Al3PAs2 in P3m1 | DFT-PBE | orientationally averaged effective hole mass (harmonic average): 0.263 mₑ | Voigt–Reuss–Hill shear modulus: 42.20 GPa | E_VRH: 105.9 GPa | stiffness matrix element C11: 135.9 GPa | stiffness matrix element C12: 44.13 GPa
In4SSb2Te8 in C2/m | r²SCAN+rVV10 | average distance from the In site to its 6 nearest neighbors: 2.938 angstrom
C5Hf2Ta3 in I4/mmm | PET-MAD-S 1.6 (machine-learned potential) | atomic volume: 11.6 Å³ per atom
chalcopyrite MgN2Si, +3% axial strain in the [110] direction | PET-OMAD-S+D3(BJ) (machine-learned potential) | lowest zone-centre optic mode frequency (negative when imaginary): 269.6 cm-1
NbMo3C2N2 in Pm, -0.8% biaxial strain in the (010) plane | DFT (LDA) | average DOS within approximately ±0.2 eV of the Fermi level: 0.248 states/eV per atom | strain-induced change in total energy: 3.504 meV/atom | average in-plane normal stress (+ tensile, − compressive): -6.735 GPa
GeSi4 in R3m, +2.25% shear strain between [11-20] and [1-100] | PET-OMat-S (machine-learned potential) | strain-induced change in total energy: 2.123 meV/atom | shear stress σs: 1.412 GPa
Ge3O8Si in C2, +2% axial strain in the [100] direction | DFT-PBEsol | atomic volume: 14.9 Å³ per atom
cubic perovskite LiNbO3 | DFT-PBE | atomic volume: 12.4 Å³ per atom; vs experiment: LiNbO3 (R3c): volume 10.62 Å³/atom (293 K, diffraction)
rhombohedral Fe2O12S3, +2% biaxial strain parallel to (0001), zero out-of-plane strain | DFT-PBEsol | maximum site-projected spin moment: 4.048 μB | strain-induced change in total energy: 2.070 meV/atom | average in-plane normal stress (+ tensile, − compressive): 1.781 GPa; vs experiment: unstrained Fe2O12S3 (monoclinic, P21/c): ordered moment 4.52 μB (for Fe, neutron diffraction)
Na3S4Ta in I-43m | PET-OMat-S (machine-learned potential) | stiffness matrix element C11: 42.77 GPa | stiffness matrix element C12: 12.49 GPa | stiffness matrix element C44: -6.79 GPa
In2AlP3 in I-4m2 | PBE+D3(BJ) (remark: without LO-TO splitting) | highest phonon wavenumber at q = 0 (without LO–TO splitting): 418 cm-1
Co2CS in Pmn21, -1.5% biaxial strain in the (010) plane, other dimensions held | DFT-PBE | average nearest-neighbor distance: 1.953 angstrom | minimum first-shell distance around C: 1.818 angstrom | maximum first-shell bond length around carbon: 1.960 angstrom
Al5BP6 in P3m1 | DFT (r2SCAN) | ΔEf: -0.54 eV per atom
Ga2SeTe2, nanosheet | LDA (VWN) | average DOS within approximately ±0.2 eV of the Fermi level: 0.406 states/eV per atom
Cu2HgO4Sn in I-42m | SevenNet-0 (machine-learned potential) | lowest zone-centre optic mode frequency (negative when imaginary): -53.82 cm-1
NbS4W in P-6m2, (0001) biaxial strain, ε = +2% | GFN1-xTB (tight binding) | average DOS within approximately ±0.2 eV of the Fermi level: 0.781 states/eV per atom | strain-induced change in total energy: 8.039 meV/atom | average in-plane normal stress (+ tensile, − compressive): 3.546 GPa
HfO2PbS in Pmm2 | mBJ | computed Eg: 2.22 eV
Br2Cs3I in P-6m2 | DFT (LDA) | computed Eg: 3.35 eV
O9Pb3TiZr2 in Amm2 | LAK | average electron effective mass: 2.40 mₑ
CrGaO3 in R32, +0.75% biaxial strain in the (0001) plane | DFT-PBEsol | strain component in the direction normal to (0001): -0.759 %
CrGeTe3, nanosheet, biaxially strained in plane by +0.8% | DFT-PBEsol | magnetic moment per atom: 0.60 Bohr magnetons per atom
Se3TeW2 in Imm2, Imm2 ordering, 36% unlike pairs | rVV10 | computed smallest direct gap: 0.921 eV
MgNb2S6 in P42/mnm | DFT-PBE | crystal density: 3.460 g/cm^3 | average nearest-neighbor distance: 2.417 angstrom | lattice parameter along the a axis: 6.029 angstrom | length of lattice vector c: 10.63 angstrom | average distance from the S site to its 3 nearest neighbors: 2.493 angstrom
RuIr in P-6m2, +0.5% biaxial strain in the (10-10) plane | PET-OMat-S (machine-learned potential) | atomic volume: 14.2 Å³ per atom